First-principles data

AlGa3AsN3 [Pm, #6] by MACE-MPA-0 (machine-learned potential) -> heat of formation -0.4 eV per atom
Sn2PtTi6 [P-62m, #189] by MACE-MPA-0 (machine-learned potential) -> wavenumber of the lowest-lying optical phonon at the Brillouin zone centre (negative if imaginary) 76.58 1/cm
Zn5MgS5Se [P3m1, #156] by r²SCAN -> wavenumber of the lowest-lying optical phonon at the Brillouin zone centre (negative if imaginary) 36.29 1/cm, average lattice thermal conductivity at 300 K 13.45 W/m-K, 300 K lattice thermal conductivity (LTC) transverse to the c axis 15.60 W/m-K, Tr(κL)/3 at 300 K with zero isotopic mass variance 13.98 W/m-K
Y4PSb3 [Cmmm, #65] by GGA-PBEsol -> wavenumber of the lowest-lying optical phonon at the Brillouin zone centre (negative if imaginary) 72.13 1/cm
In2CdAg3Pd3Pt3 [Cmm2, #35] by GGA-PBEsol -> heat of formation -0.3 eV per atom
ScKS2 [P-3m1, #164] by GGA-PBEsol (remark: without LO-TO splitting) -> highest Γ-point phonon frequency 339 1/cm
AuPdRhZr [Pmmm, #47], [010] axis strained by +1.6%, remaining dimensions unchanged by HSE (remark: without LO-TO splitting) -> highest Γ-point phonon frequency 187 1/cm
Al3Au2Sr [P6/mmm, #191] by PET-OMAD-S (machine-learned potential) -> cell volume per atom 19 Å³/atom
CdCaO2 [R-3m, #166] by HLE16 -> hole eff. mass (directional harmonic avg.) 1.099 m_0
hexagonal cadmium telluride, uniaxial [0001] strain of +0.5% by HSE -> cell volume per atom 35 Å³/atom [measured: unstrained CdTe (F-43m): volume 34.01 Å³/atom (diffraction)]
InGa5N6 [P3m1, #156] by HSE -> theoretical smallest direct gap 1.851 eV
Al3P2As [I-4m2], +1.5% biaxial strain in the (001) plane by LDA -> cell volume per atom 21 Å³/atom
strontium yttrium oxide (SrY2O4) [Fd-3m, #227] by SevenNet-l3i5 (machine-learned potential) -> isotropic Poisson ratio (VRH) 0.334, vL (polycrystal) 5.930 km s⁻¹, transverse elastic wave velocity in the polycrystal 2.960 km s⁻¹, θD from the mean sound velocity 383.6 K [measured: SrY2O4 (Pnma): longitudinal speed of sound 6.175 km/s (polycrystal, 99% dense, ultrasonic pulse-echo), transverse speed of sound 3.479 km/s (polycrystal, 99% dense, ultrasonic pulse-echo), Debye temperature 471 K (ceramic, from elastic constants, 98.8% dense, sound velocity)]
InGa2NAs2 [Cm, #8] by HSE -> cell volume per atom 20 Å³/atom
Zr2SiSb3 [P-4m2, #115] by r2SCAN-L -> cell volume per atom 22 Å³/atom
SrCu2P [I-4m2] by r²SCAN -> intrinsic resistivity at 300 K 66 μΩ-cm
Cu2SrSe2 [P-3m1, #164] by GGA-PBEsol -> hole eff. mass (directional harmonic avg.) 0.183 m_0
YNi3Zn2 [P6/mmm] by MACE-MPA-0 (machine-learned potential) -> shear modulus (VRH average) 57.01 GPa, E_VRH 145.1 GPa, elastic tensor component C11 168.0 GPa, elastic tensor component C12 54.19 GPa, elastic tensor component C13 77.65 GPa, elastic tensor component C33 219.0 GPa
AuLiBa2As2 [P-6m2, #187], -2% biaxial strain parallel to (10-10) by r²SCAN -> wavenumber of the lowest-lying optical phonon at the Brillouin zone centre (negative if imaginary) 66.06 1/cm
lithium iron(III) oxide (LiFeO2) [C2/m, #12] by r²SCAN -> largest atomic spin magnetic moment 4.056 μB [measured: LiFeO2 (tetragonal, I41/amd): ordered moment 4.5 μB (for Fe, 77 K)]
Sr3AsBr3 [Pm-3m, #221] by GGA-PBEsol -> cell volume per atom 34 Å³/atom
ZrSSe [C2/m] by r2SCAN+rVV10 -> heat of formation -1.7 eV per atom
ZrTaMo2Ge2 [P4mm] by HSE -> theoretical electronic band gap 0.0 eV
Ni2CuGa [P4/mmm], +6.75% shear strain between [110] and [001] by HSE -> theoretical electronic band gap 0.0 eV
Al4In3P7 [R3m, #160] by GGA-PBEsol -> CBM effective mass 0.36 m_0
delafossite CoPdO2 [R-3m, #166], under an applied pressure of 5 GPa by LDA -> mean density of states in a window of roughly ±0.2 eV centred on EF 0.144 states/eV per atom
MoWPbSrO8 [I-4, #82], fixed BaSrWMoO8 cell by GGA-PBEsol (remark: without LO-TO splitting) -> highest Γ-point phonon frequency 899 1/cm
CuRuCaSi2 [I-4m2, #119] by GGA-PBEsol -> intrinsic resistivity at 300 K 22 μΩ-cm
AlGaP2 [P21/m, #11] by r²SCAN -> heat of formation -0.4 eV per atom
V2Au2MgBaO8 [P-3, #147] by r²SCAN -> cell volume per atom 14 Å³/atom
boron nitride (BN) [F-43m, #216], uniaxial [001] strain of +1.2% by PBEsol+D3 -> wavenumber of the lowest-lying optical phonon at the Brillouin zone centre (negative if imaginary) 1072 1/cm
InZnMo4C2 [P-6m2, #187] by r2SCAN+rVV10 -> cell volume per atom 14 Å³/atom